Computed values

the Ba2La2O5(100) surface (space group Pbam, no. 55) was studied in r²SCAN, where its ionization potential equals 3.89 eV.

Zr4CN3 (space group R-3m, no. 166) was studied in r²SCAN, where its bulk modulus equals 253 GPa.

TlSeS (space group C2, no. 5) was studied in HSE06, where its theoretical band gap equals 1.41 eV.

Within r²SCAN, La2Ni3ZnSi4 (space group P-4m2) is found to have a theoretical band gap of 0.00 eV.

BaGa12O19 (barium hexagallate) (space group P6_3mc, no. 186) (temperature: 300) was studied in PBEsol, where its share of the heat-carrying phonons' scattering that is by four-phonon collisions at 300 K by the Boltzmann equation in PBEsol equals 5.8 % and its free path beyond which half of the heat is carried at 300 K by the Boltzmann equation in PBEsol equals 39.0 nm.

Within r2SCAN+rVV10, BaSnSb2 (space group Pnma) is found to have a density of 5.93 g/cm³, an energy above competing phases of 96 meV/atom, a cohesive energy of 3.41 eV/atom and a states at Fermi level of 0.03 per eV per atom.

Within r²SCAN, NbVGeC (space group P6_3mc, no. 186) is found to have a shear modulus of 98 GPa and a Young's modulus of 252 GPa.

ScTa5C5 (space group C2/m) was studied in r²SCAN, where its bulk modulus equals 279 GPa.

In8Te (space group I4/mmm, no. 139) was studied in r²SCAN, where its volume equals 27.5 Å³ per atom.

the SrMnS2(201) surface (space group Pnma, no. 62) was studied in r2SCAN+rVV10, where its surface energy equals 0.74 J/m².

Pb3Sb8 (space group R-3m, no. 166) (wavelength: 633, thickness: 10) was studied in r2SCAN, for the best-conducting or the mean polarisation (remark: above a zero of ε1 at 0.14 eV that is too damped to count), where its energy of the lowest plasmon for the best-conducting or the mean polarisation equals 14.73 eV.

KNaNb2O6 (KNN) (space group Pm, no. 6) was studied in G0W0 from r2SCAN, where its theoretical excess of the least direct gap over the band gap by G0W0, before the exciton equals 0.40 eV.

Within strained cells' levels (r2SCAN, without spin-orbit coupling), RbF·H2O (space group Pnma, no. 62) is found to have an electrons' deformation potential of 3.5 eV.

Within HSE06, K2Zn3Se4 (space group Ibam, no. 72) is found to have a theoretical band gap of 2.94 eV. In the lab, K2Zn3Se4 (P2/c) shows a band gap of 2.97 eV (powder, diffuse reflectance).

Within r²SCAN, SrTa7O9 (space group P4/mmm, no. 123) is found to have a formation energy of -2.48 eV per atom.

YCuW2O8 (space group P2/c, no. 13) was studied in HSE06, where its theoretical band gap equals 2.04 eV.

Within r²SCAN, Co2NbGa (space group F-43m) is found to have a largest atomic moment of 1.77 μB, a magnetisation of 0.00 T, a size of the spin polarisation at Fermi level of 0.00 % and a lead of parallel spins over the best other order of -80 meV per magnetic atom. Experimentally, Co2NbGa (Fm-3m) has a saturation moment per atom of 0.4475 μB (10 K, magnetization).

Within r2SCAN+rVV10, 2H-PbI2 (space group P-3m1) is found to have a net magnetic moment of 0.00 μB per atom.

Within r²SCAN, TaFeB (space group P-62m, no. 189) is found to have a density of 12.51 g/cm³, an energy above competing phases of 29 meV/atom, a cohesive energy of 6.81 eV/atom and a states at Fermi level of 0.39 per eV per atom.

Within Ziman's formula (on r2SCAN's electron-phonon coupling, with PBEsol's spin-orbit correction), TiTa5C4 (space group C2/m, no. 12) is found to have a rise of the phonon-limited resistivity with temperature at 300 K in r2SCAN, with any correction for spin-orbit coupling of 0.426 % per K.

HgIn4P4S (space group Cm) was studied in an independent-particle absorption spectrum (r2SCAN+rVV10, shifted to HSE06's gap), where its limiting solar efficiency of a film 30 nm thick equals 9.3 %, its theoretical height of the onset of absorption above the band gap equals 0.06 eV, its birefringence at 589 nm equals 0.168 and its refractive index at 589 nm equals 3.33.

the Cu2CdGeTe2S2(110) surface (space group Pmn2_1, no. 31) was studied in r²SCAN, where its surface energy equals 0.23 J/m².

Pt5InP (space group P4/mmm, no. 123) was studied in r²SCAN, where its volume equals 15.8 Å³ per atom.

Within Boltzmann equation in r2SCAN+U, Ni4Ta2O9 (space group P-3c1, no. 165) is found to have a share of the lattice thermal conductivity that is tunnelling between modes at 300 K by the Boltzmann equation in r2SCAN+U of 5.44 % and a mean width of the phonons, as a share of their frequency, at 300 K by the Boltzmann equation in r2SCAN+U of 2.10 %.

CaV2O5 (space group Pmmn, no. 59) (temperature: 300, mass of: Ca, mass: 20.0) was studied in Boltzmann equation in r2SCAN+U, with Ca's mass set to 20, where its mean width of the phonons, as a share of their frequency, at 300 K by the Boltzmann equation in r2SCAN+U, with one element's mass changed equals 1.63 %, its share of the lattice thermal conductivity that is tunnelling between modes at 300 K by the Boltzmann equation in r2SCAN+U, with one element's mass changed equals 4.47 %, its share of the heat-carrying phonons' scattering that is by four-phonon collisions at 300 K by the Boltzmann equation in r2SCAN+U, with one element's mass changed equals 6.9 % and its free path beyond which half of the heat is carried at 300 K by the Boltzmann equation in r2SCAN+U, with one element's mass changed equals 17.2 nm.

Ti5Re4Al (space group R-3m, no. 166) (spin-orbit: if heavy) was studied in the bands' velocities (r2SCAN, with PBEsol's spin-orbit correction), where its plasma energy in r2SCAN equals 2.43 eV.

the Li2Cd5O5(015) surface (space group Amm2, no. 38) was studied in r²SCAN, where its surface energy equals 0.87 J/m².

Y4Al2O9 (YAM) (space group P2_1/c, no. 14) was studied in r²SCAN, where its static dielectric constant equals 13.8.

Within GW (G0W0 from HSE06), ZrGeTe3 (space group Pnma) (start: HSE06) is found to have a theoretical band gap of 0.38 eV.

Sc4N3 (space group R-3m, no. 166) was studied in anisotropic Eliashberg theory in r2SCAN, where its superconducting temperature by anisotropic Eliashberg theory in r2SCAN, with any correction for spin-orbit coupling equals 0.0 K.

SnSe2 (tin diselenide) (space group Fdd2, no. 43) was studied in r²SCAN, where its density equals 4.25 g/cm³, its energy above competing phases equals 41 meV/atom and its cohesive energy equals 3.16 eV/atom. As measured, SnSe2 (P-3m1) has a cohesive energy of 3.03 eV per atom (heats of formation). As measured, SnSe2 (trigonal, P-3m1) has a density of 6.01 g/cm³.

Within r²SCAN, the Ba2YF7(001) surface (space group C2/c, no. 15) is found to have a surface energy of 0.54 J/m².